Calculated properties

Calculations on spinel silicon nitride (r²SCAN-relaxed geometry) with HISS yield a calculated smallest direct band-gap energy E_g,dir of 5.58 eV. Experiment gives it a band gap of 4.8 eV (cubic spinel, powder, soft X-ray absorption and emission spectroscopy). Calculations on gamma-nickel orthosilicate with HSEsol yield a spin magnetic moment of Ni of 1.70 μB. In experiments on Ni2SiO4 (Pnma), the ordered moment is 2.03 μB (for Ni, 2 K, neutron powder diffraction). With rev-vdW-DF2, we obtain for cyanospinel potassium tetracyanocadmate a calculated band-gap energy of 5.92 eV. With HSEsol, we obtain for orthorhombic zinc monoarsenide a calculated band-gap energy of 0.87 eV. Experimentally, it has a band gap of 0.9 eV (diffuse reflectance). Calculations on Rh2Si (Pnma) with optB88-vdW yield a mean atomic volume of 13.5 A^3/atom. With revTPSS, we obtain for CdI2-type magnesium iodide (remark: it relaxed far from the starting structure) an E_form of -1.14 eV/atom. Experiment gives it a formation enthalpy of -364 kJ/mol (298 K). With vdW-DF2, we obtain for galenobismutite (PbBi2S4) (remark: it relaxed far from the starting structure) a mean atomic volume of 29.0 A^3/atom. When it is measured, the volume is 25.19 Å³/atom (diffraction). Calculations on V6O13 (hexavanadium tridecaoxide) (C2/m) with revPBE yield a spin magnetic moment of V of 0.79 μB and a spin magnetic moment of O of 0.13 μB. Calculations on orthorhombic calcium bromide with vdW-DF2 yield a calculated band-gap energy of 4.31 eV. Calculations on Heusler Mn2VGa (Fm-3m) with RPBE yield an E_form of -0.21 eV/atom. Calculations on ScCo2 (Fd-3m) with DFT-PBE yield an E_form of -0.36 eV/atom. When it is measured, the formation enthalpy is -97.49 kJ/mol, or -0.3368 eV/atom (powder, direct synthesis calorimetry). Calculations on Ni2ZrSn (Fm-3m) with optB88-vdW yield an a-axis length of 6.307 Å. When it is measured, a = 6.266 Å (diffraction). With DFT-r2SCAN, we obtain for orthorhombic perovskite sodium manganese trifluoride (remark: in its own antiferromagnetic order) a total magnetic moment per atom of 0.00 Bohr magnetons per atom. With DFT-PBEsol, we obtain for columbite manganese niobate (remark: in its own antiferromagnetic order) a total magnetic moment per atom of 0.00 Bohr magnetons per atom. With r2SCAN+D3, we obtain for CaZn2 (Imma) a B_0 of 54 GPa. Calculations on antifluorite lithium oxide with DFT-PBEsol yield a C33 of 209 GPa, a C44 of 58.7 GPa and a C66 of 58.7 GPa. Measurements on it find a C44 of 59 GPa (300 K, inelastic neutron scattering).